First-principles data

PET-OMat-S (machine-learned potential) gives Hf5Si [R32] (remark: without LO-TO splitting) a highest zone-center phonon frequency of 313 cm⁻¹.
PBEsol gives Hg4Zn3Se2Te5 [R3m] (+2.4% (11-20) biaxial strain) (remark: without LO-TO splitting) a highest zone-center phonon frequency of 201 cm⁻¹.
SevenNet-0 (machine-learned potential) predicts that LiAcPH [P4/nmm] (remark: without LO-TO splitting) has a highest zone-center phonon frequency of 912 cm⁻¹.
PET-OMat-S (machine-learned potential) predicts that V2Al [Cmcm] (under an applied pressure of 9 GPa) (remark: without LO-TO splitting) has a highest zone-center phonon frequency of 414 cm⁻¹.
r2SCAN predicts that AgGaSe2 [P-4m2] (remark: without LO-TO splitting) has a highest zone-center phonon frequency of 266 cm⁻¹. Measurements on AgGaSe2 (I-42d) find a highest zone-centre phonon of 254.8 cm⁻¹ (Raman scattering).
GFN1-xTB (tight binding) gives TiS2 [R3m] (remark: doubtful: it relaxed to a cell whose proportions differ from the given one's by over 8%; without LO-TO splitting) a highest zone-center phonon frequency of 356 cm⁻¹.
Stillinger-Weber (force field) gives Cd2Zn3S3Te2 [R3m] (remark: without LO-TO splitting) a highest zone-center phonon frequency of 436 cm⁻¹.
r2SCAN predicts that calcium ferrite-type SrIn2O4 (remark: without LO-TO splitting) has a highest zone-center phonon frequency of 604 cm⁻¹.
PET-OMat-S (machine-learned potential) predicts that IrCo7 [Fm-3m] (remark: without LO-TO splitting) has a highest zone-center phonon frequency of 255 cm⁻¹.
HSE06 predicts that VAgSi2 [P4/mmm] (remark: without LO-TO splitting) has a highest zone-center phonon frequency of 388 cm⁻¹.
r2SCAN predicts that K2TlTaSe4 [I-42m] (under biaxial strain of -3.6% in the (001) plane, other dimensions fixed) (remark: without LO-TO splitting) has a highest zone-center phonon frequency of 274 cm⁻¹.
PBEsol predicts that Li3AgCl4 [I-42m] (remark: without LO-TO splitting) has a highest zone-center phonon frequency of 374 cm⁻¹.
PBEsol gives Hg3Zn5S5Se3 [P3m1] (remark: without LO-TO splitting) a highest zone-center phonon frequency of 323 cm⁻¹.
PET-MAD-S 1.6 (machine-learned potential) predicts that HfRu2B2 [I4/mmm] (remark: without LO-TO splitting) has a highest zone-center phonon frequency of 510 cm⁻¹.
r2SCAN gives rutile SnO2 (under uniaxial strain of -2% in the [001] direction) (remark: without LO-TO splitting) a highest zone-center phonon frequency of 770 cm⁻¹. Measurements on unstrained SnO2 (rutile, P42/mnm) find a highest zone-centre phonon of 779.2 cm⁻¹ (powder, Raman).
r2SCAN gives InAl2NSb2 [Cm] (cell parameters taken from InGa2NSb2) (remark: without LO-TO splitting) a highest zone-center phonon frequency of 643 cm⁻¹.
HSE06 gives Zr2InAl [P4/mmm] (+1% (100) biaxial strain) (remark: without LO-TO splitting) a highest zone-center phonon frequency of 296 cm⁻¹.
r2SCAN gives Ti4TaV3Mn2 [Amm2] (+2% uniaxial strain along [100]) (remark: without LO-TO splitting) a highest zone-center phonon frequency of 318 cm⁻¹.
SevenNet-l3i5 (machine-learned potential) predicts that rock salt InN (remark: without LO-TO splitting) has a highest zone-center phonon frequency of 263 cm⁻¹. Measurements on InN (F-43m) find a highest zone-centre phonon of 457 cm⁻¹ (film, Raman scattering).
MACE-MPA-0 (machine-learned potential) gives RbB2NbO6 [R-3] (remark: doubtful; without LO-TO splitting) a highest zone-center phonon frequency of 1166 cm⁻¹.
PBEsol predicts that Sc2IrPd [P4/mmm] (remark: doubtful: differences from other cells or methods may come from unequal k-meshes, smearings or other settings; without LO-TO splitting) has a highest zone-center phonon frequency of 298 cm⁻¹.
PBEsol gives Au4Si [I-42m] (under uniaxial strain of -4.5% in the [110] direction) (remark: without LO-TO splitting) a highest zone-center phonon frequency of 337 cm⁻¹.
SevenNet-0 (machine-learned potential) gives CaGeIn4S8 [R3m] (remark: without LO-TO splitting) a highest zone-center phonon frequency of 331 cm⁻¹.
PBEsol predicts that Hf2RhPt3 [P4mm] (cell parameters taken from Hf2RhAu3) (remark: without LO-TO splitting) has a highest zone-center phonon frequency of 155 cm⁻¹.
PET-MAD-S 1.6 (machine-learned potential) predicts that In2Si2S3O3 [P1] (under uniaxial strain of +2% in the [001] direction) (remark: without LO-TO splitting) has a highest zone-center phonon frequency of 836 cm⁻¹.
HSE06 gives RhPd5 [P4/mmm] (remark: without LO-TO splitting) a highest zone-center phonon frequency of 236 cm⁻¹.
HSE06 predicts that Co2ZnGe2 [P-3m1] (remark: without LO-TO splitting) has a highest zone-center phonon frequency of 304 cm⁻¹.
HSE03 gives Pt2SiGe3 [P3m1] (remark: without LO-TO splitting) a highest zone-center phonon frequency of 420 cm⁻¹.
SevenNet-0 (machine-learned potential) predicts that Sr2MnO3 [Immm] (+1% uniaxial strain along [010]) (remark: without LO-TO splitting) has a highest zone-center phonon frequency of 414 cm⁻¹.
SevenNet-0 (machine-learned potential) predicts that Hf2GaAs3 [P-4m2] (remark: without LO-TO splitting) has a highest zone-center phonon frequency of 187 cm⁻¹.
HSE06 predicts that MnCo7 [Fm-3m] (remark: without LO-TO splitting) has a highest zone-center phonon frequency of 301 cm⁻¹.
PBEsol predicts that HfZr2Pt3In3 [Amm2] (remark: without LO-TO splitting) has a highest zone-center phonon frequency of 208 cm⁻¹.